Simulation summary

Crystal  Space group  Functional  Result  measured
chalcopyrite-type zinc tin diphosphide  -  r²SCAN's harmonic phonons  zero-point shift of the gap at a fixed lattice, with r2SCAN's phonons -50 meV; shift of the gap at 300 K at a fixed lattice, with r2SCAN's phonons -110 meV  -
MgTa2O6  P42/mnm  G₀W₀@r²SCAN, with spin-orbit coupling where it matters, at 300 K  density-of-states mass of the electrons by G0W0 4.34 mₑ  -
LiBaSb  P63/mmc  r²SCAN+rVV10  volume 31.6 Å³/atom  volume 31.22 Å³/atom (293 K, diffraction)
tetragonal Hf4NiBi2  I4/mcm, tetragonal  r2SCAN  theoretical band gap 0.00 eV  -